Formula	Symmetry	Case	Method	Remark	Result	expt.
Be2BO3H	R-3c	+3% biaxial strain in the (0001) plane	PET-OMat-S+D3(BJ) (machine-learned potential)	-	volume 9.9 Å³/atom	-
CaNiN (calcium nickel nitride)	P4/mmm, tetragonal	ε_[001] = -0.8%, uniaxial	r2SCAN	-	volume 14.8 Å³/atom	unstrained CaNiN (P42/mmc): volume = 14.98 Å³/atom (diffraction)
IrCoPbO₆	P3̄1c, trigonal	-	HSE06	-	calculated bandgap energy 0.00 eV	-
Ba₃HfTi₂O₉	Amm2, orthorhombic	ε_biax = -1.5% in the (010) plane	PBEsol	-	CBM effective mass 1.73 m_e	-
W₂RuPt	P4/mmm, tetragonal	-	r2SCAN-L	-	volume 15.2 Å³/atom	-
alpha-magnesium sesquicarbide	-	-	r2SCAN+rVV10	-	CBM effective mass 0.46 m_e	-
Mg₂Ta₂O₇	Fd3̄m, cubic	-	SCAN	-	directionally averaged hole effective mass (harmonic mean) 1.597 m_e	-
ordered ScTa₀.₅Nb₀.₅O₄	Pnc2, orthorhombic	pressurized to 12 GPa	PBEsol	-	CBM effective mass 1.29 m_e	-
ordered RbGeP₀.₅As₀.₅	P3m1, trigonal	-	r2SCAN	-	volume 28.0 Å³/atom	-
Sc₅Ru₄In	P4/mmm, tetragonal	-	PBEsol	-	frequency of the lowest Γ-point optical mode (negative values denote imaginary frequencies) 49.98 cm⁻¹	-
C14H10	P21	-	r2SCAN+D3(BJ)	-	frequency of the lowest Γ-point optical mode (negative values denote imaginary frequencies) 27.40 cm⁻¹	-
Sr₂CaMgCu₄As₄	C2/m, monoclinic	-	PET-OMat-S (machine-learned potential)	without LO-TO splitting	highest-frequency Γ mode without LO–TO splitting 233 cm⁻¹	-
Ba2UP2O10	C2/m	+2.25% biaxial strain in the (100) plane	PBEsol	-	volume 15.9 Å³/atom	unstrained Ba2UP2O10 (C2/m): volume = 15.35 Å³/atom (293 K, diffraction)
ordered AgCl₀.₅I₀.₅	P3m1, trigonal	-	PBEsol	doubtful	mean electronic dielectric constant ε∞ 4.984; directionally averaged long-wavelength refractive index 2.232	-
BaSb	P6̄m2, hexagonal	-	PBEsol	doubtful: the gap is so narrow that the bands may be crossed or inverted	calculated lowest direct bandgap 0.826 eV	-
LaZn4Ga2	Cmmm	at 10 GPa	r2SCAN	-	D(E) averaged from about 0.2 eV below to about 0.2 eV above EF 0.268 states/eV per atom	-
ZnAuSb	P63mc	-	r2SCAN	-	D(E) averaged from about 0.2 eV below to about 0.2 eV above EF 0.353 states/eV per atom	-
ZnGa₂SeTe₃	P1, triclinic	P1 ordering, 50% unlike pairs	r2SCAN	-	volume 29.1 Å³/atom	-
Mn₂CrGeS₆	R3, rhombohedral	ε_[0001] = +3%, uniaxial	PBEsol	-	D(E) averaged from about 0.2 eV below to about 0.2 eV above EF 0.514 states/eV per atom; spin polarization near EF -67.80 %; largest local magnetic moment (spin contribution) 2.393 μ_B; strain energy 4.869 meV/atom; uniaxial tensile stress (negative in compression) 3.327 GPa	-
stannite BeCu₂SnSe₄	I4̄2m, tetragonal	-	r2SCAN	-	formation energy from the elements -0.48 eV atom⁻¹	-
ordered Mg₀.₅Hg₀.₅Te	Amm2, orthorhombic	-	SevenNet-0 (machine-learned potential)	-	formation energy from the elements -0.53 eV atom⁻¹	-
Mg₄PdZn₂	R3̄m, rhombohedral	-	HISS	-	D(E) averaged from about 0.2 eV below to about 0.2 eV above EF 0.257 states/eV per atom	-
MgAg2SnS4	I-42m	-	PBEsol	-	CBM effective mass 0.12 m_e	-
montroydite (HgO)	Pnma	+1.5% uniaxial strain along [100]	r2SCAN+D3(BJ)	-	cell length a 6.787 angstrom; b lattice parameter 5.464 angstrom; unit-cell parameter c 3.503 angstrom; mass per unit volume 11.07 g/cm³; mean nearest-neighbour (NN) spacing 2.059 angstrom; shortest bond length from O to its first coordination sphere 2.059 angstrom	HgO (Pnma): a = 6.613, b = 5.521, c = 3.522 Å (diffraction, on the paper's own axes); unstrained HgO (Pnma): density = 11.14 g/cm³ (298 K)